Computed values

compound; space group; case; functional; remark; result; experiment
Sc6Ru4FeCo; P4/mmm, #123; uniaxial strain ∥ [100]: +1%; HSE06; doubtful: the cell isn't fully relaxed; "DOS near EF (about ±0.4 eV) 0.414 states/eV per atom; spin polarization near EF -13.50 %; largest local magnetic moment (spin contribution) 3.162 μB; elastic strain energy -0.966 meV per atom; axial stress under uniaxial loading (tensile positive) 2.972 GPa"; -
CeZnPb; P63/mmc, #194; -; PBEsol; doubtful; DOS near EF (about ±0.2 eV) 2.882 states/eV per atom; -
platinum manganese; Pmma, #51; -; PET-OMat-S (machine-learned potential); doubtful: it relaxed to a cell whose proportions differ from the given one's by over 8%; mean atomic volume 15.2 Å³ per atom; MnPt (P4/mmm): volume 14.66 Å³/atom (diffraction)
Ti2WSe6; C2/m, #12; -; rev-vdW-DF2; -; calculated energy gap 0.00 eV; -
Ti2WMn3; P4/mmm; -; BEEF-vdW; -; "DOS near EF (about ±0.2 eV) 0.614 states/eV per atom; spin polarization near EF -33.86 %; largest local magnetic moment (spin contribution) 0.634 μB"; -
Mg2Cd2S3Se; R3m, #160; -; HSE06; -; "calculated min. direct gap 2.733 eV; hole effective mass mh* harmonically averaged over directions 0.531 m₀; median energy of optical transitions 7.313 eV"; -
ZrTl6; Fm-3m; on the lattice of ZrIn6; HSE06; -; calculated energy gap 0.00 eV; -
YSc2AlN4; C2/m, #12; (010) plane strained biaxially by +1%; SCAN; -; conduction-band effective mass 0.33 m₀; -